{"formula": "Rh2In9", "sg": "P21/c", "case": "(001) surface, 14.5 Å film", "xc": "DFT-r2SCAN", "work function [eV]": 4.18}
{"formula": "SrZnC2N4", "sg": "P21/m", "case": "S substituting for N (site 2 of 3), 1 in 16", "xc": "SevenNet-l3i5 (machine-learned potential)", "substitution energy [eV]": 0.84}
{"formula": "tetragonal Sr-Mg-La compound SrMg4La5", "sg": "No. 123", "case": "Y_La center (8-fold site), 1 in 20", "xc": "DFT-PBEsol", "density of states within about 0.4 eV of the Fermi level [states/eV per atom]": 1.154}
{"formula": "monoclinic Y2O3", "sg": "C2/m", "xc": "DFT-r2SCAN", "lattice constant a [Å]": 13.95, "lattice constant b [Å]": 3.489, "lattice constant c [Å]": 8.613, "lab value": "a = 13.892, b = 3.494, c = 8.614 Å (synchrotron powder XRD, on the paper's own axes)"}
{"formula": "monoclinic Ni-Pd-Ti compound Ni3PdTi4", "sg": "No. 8", "xc": "DFT-PBEsol", "remark": "doubtful: the cell and its end members may not have kept one structure", "energy of mixing from NiTi and PdTi in the P21/m structure [meV/atom]": 33.74}
{"formula": "tetragonal Ru-Ni-Al compound Ru2NiAl3(101) surface", "sg": "No. 123", "case": "8.4 Å film", "xc": "DFT-r2SCAN", "work function [eV]": 3.96}
{"formula": "L12 Fe3Ge", "case": "Pd_Ge center, 1 in 8", "xc": "PBEsol+DMFT", "largest lasting moment of a d shell in the paramagnet [μB]": 1.752, "largest instantaneous moment of a d shell [μB]": 2.311}
{"formula": "orthorhombic CuAgIn4Sb2Se4", "sg": "No. 21", "xc": "DFT (LDA)", "remark": "doubtful: it includes the strain energy of another functional's geometry", "formation energy [eV per atom]": -0.22}
{"formula": "trigonal yttrium scandium gold germanide (YScAu2Ge2)", "sg": "No. 156", "case": "(11-20)-oriented surface, 8.7 Å film", "xc": "rMS-RPBEl", "density of states within about 0.2 eV of the Fermi level [states/eV per atom]": 0.281}
{"formula": "trigonal chromium aluminum fluoride (CrAlF6)", "sg": "No. 163", "xc": "optB88-vdW", "calculated widest gap near the Fermi level [eV]": 2.151, "calculated gap between filled and empty levels [eV]": 2.151}
{"formula": "alpha-FeMoO4", "xc": "DFT-PBEsol", "density of states within about 0.4 eV of the Fermi level [states/eV per atom]": 0.366, "spin polarisation near the Fermi level [%]": -99.36, "largest spin moment on one atom [μB]": 3.411}
{"formula": "CoTeS", "case": "Se_S center in a sheet, 1 in 12", "xc": "DFT-r2SCAN", "remark": "doubtful", "work function [eV]": 4.54}
{"formula": "monoclinic zirconium iron silicide (Zr2FeSi2)", "sg": "No. 12", "case": "(010)-oriented surface, 7.7 Å film", "xc": "DFT-PBEsol", "work function [eV]": 4.18}
{"formula": "tetragonal cesium copper gold iodide (Cs2CuAuI6)", "sg": "No. 139", "xc": "r²SCAN+D4", "hole mass (harmonic mean over directions) [m_e]": 0.529}
{"formula": "trigonal Hf2Ta2SSe7", "sg": "No. 156", "case": "neutral Ta_i center, 36-atom cell", "xc": "MN15-L", "density of states within about 0.4 eV of the Fermi level [states/eV per atom]": 0.467}
{"formula": "orthorhombic barium magnesium phosphide (Ba2MgP2)", "sg": "No. 36", "case": "neutral V_Ba center (9-fold site), 30-atom cell, from the pure elements", "xc": "r²SCAN+D3(BJ)-ATM", "formation energy [eV]": 5.24}
{"formula": "monoclinic ZrO2", "case": "Sb_Zr center, 1 in 16", "xc": "HSEsol", "calculated widest gap near the Fermi level [eV]": 2.510, "calculated gap between filled and empty levels [eV]": 1.140, "net spin moment of the cell [μB]": 1, "largest spin moment on one atom [μB]": 0.199, "lab value": "undoped ZrO2 (P21/c): band gap 5.5 eV"}
{"formula": "rock-salt ThC", "sg": "No. 225", "case": "O_C center, 1 in 16", "xc": "r²SCAN+D3(BJ)", "density of states within about 0.4 eV of the Fermi level [states/eV per atom]": 0.413}
{"formula": "monoclinic calcium hafnium tin nitride (Ca3HfSn2N6)", "sg": "No. 12", "xc": "DFT (LDA)", "remark": "doubtful: it includes the strain energy of another functional's geometry", "formation energy [eV per atom]": -1.14}
{"formula": "HfTaSi", "sg": "I4/mmm", "xc": "MACE-MPA-0 (machine-learned potential)", "shear modulus (Hill average) [GPa]": 65.80, "Young's modulus (Hill average) [GPa]": 175.6, "elastic constant C11 [GPa]": 219.8, "elastic constant C12 [GPa]": 194.9, "elastic constant C13 [GPa]": 117.9, "elastic constant C33 [GPa]": 293.4}
{"formula": "monoclinic La2GeBr2", "sg": "No. 12", "xc": "r²SCAN+D3(BJ)", "bulk modulus [GPa]": 26}
{"formula": "tetragonal hafnium titanium tantalum nitride (Hf2TiTaN)", "sg": "No. 123", "xc": "DFT-HSE06", "density of states within about 0.4 eV of the Fermi level [states/eV per atom]": 0.473}
{"formula": "trigonal Ni-Rh-Al compound NiRh2Al3", "sg": "No. 164", "case": "neutral V_Rh center, 36-atom cell, from the pure elements", "xc": "DFT-PBEsol", "formation energy [eV]": 1.66}
{"formula": "Zn3HgSSeTe2", "sg": "Fmm2", "xc": "PET-OMat-S (machine-learned potential)", "bulk modulus [GPa]": 46}
{"formula": "monoclinic NaP2SbS6", "sg": "No. 4", "xc": "DFT-HSE06", "calculated widest gap near the Fermi level [eV]": 3.115, "calculated gap between filled and empty levels [eV]": 3.115}
{"formula": "tetragonal Mo-Pt-In compound MoPt12In3", "sg": "No. 123", "case": "neutral V_In center (site 2 of 2), 32-atom cell, from the pure elements", "xc": "r²SCAN+SOC", "formation energy [eV]": 2.62}
{"formula": "monoclinic Mg2Zn2STe3", "sg": "No. 6", "xc": "EV93", "calculated widest gap near the Fermi level [eV]": 2.022, "calculated gap between filled and empty levels [eV]": 2.022}
{"formula": "TiRuAgAl", "sg": "I-4m2", "case": "(100) surface, 7.5 Å film", "xc": "DFT-r2SCAN", "density of states within about 0.2 eV of the Fermi level [states/eV per atom]": 0.509}
{"formula": "tetragonal Ni6SnTeSe", "sg": "No. 107", "xc": "MACE-MPA-0 (machine-learned potential)", "remark": "without LO-TO splitting", "highest zone-center phonon [cm⁻¹]": 236}
{"formula": "AlB2-type TiB2", "sg": "No. 191", "case": "Pt_Ti center, 1 in 8", "xc": "HSEsol", "density of states within about 0.4 eV of the Fermi level [states/eV per atom]": 0.126}
{"formula": "orthorhombic TiHfCN", "sg": "No. 25", "case": "neutral Hf_Ti center (next to 4 C and 2 N), 32-atom cell", "xc": "DFT-r2SCAN", "mean outward shift of the defect site's first shell of neighbours [Å]": 0.032, "largest shift of a host atom [Å]": 0.041}
{"formula": "YNb2B6", "sg": "P6/mmm", "case": "(10-10) surface, 14.1 Å film", "xc": "r²SCAN+SOC", "work function [eV]": 5.05}